Calculated properties

When ordered Cd0.8Zn0.2Te(100) surface [Imm2, no. 44] (4.6 Å thick layer) is calculated with DFT-LDA, the electron affinity is 3.41 eV.
We ran r2SCAN meta-GGA on a neutral V_{P} center (next to 6 Ru and 3 Zr) in PRuZr [P31m, no. 157] (27 atoms per supercell) and found that its density of states within about 0.4 eV of the Fermi level is 0.425 states/eV per atom.
We ran DFT (PBE) on ordered Zr0.5Ti0.5O2(001) surface [P2/c, no. 13] (7.7 Å thick layer) and found that its mean distance to the nearest neighbour is 1.933 Å, its distance between the film's outermost nuclei is 6.193 Å and its shortest distance between two atoms is 1.794 Å.
We ran r2SCAN meta-GGA on the (001) surface of RuCoSi2 [P21] (13.7 Å film) (remark: doubtful: it includes the strain energy of another functional's geometry) and found that its surface energy is 2.16 J/m2.
We ran PBE0@PBE on KS2Sb [C2/c, no. 15] and found that its computed band gap is 2.97 eV. In the lab, it shows a band gap of 1.67 eV (polycrystal, 300 K, database entry flagged as not calculated).
We ran rVV10 on diamond cubic Si [Fd-3m] and found that its volume is 20.8 Å³/atom. In the lab, Si (Fd-3m) shows a volume of 20.02 Å³/atom (298 K, diffraction).
When a neutral V_{N} center (site 1 of 3) in ordered Sc0.75In0.25N [Pmmm, no. 47] (32-atom supercell, elemental reference states) is calculated with DFT (PBE), the formation energy is 3.71 eV.
We ran DFT (PBEsol) on diamond cubic Sn(111) surface (hydrogen-terminated film, 15.1 Å thick) and found that its work function is 4.50 eV.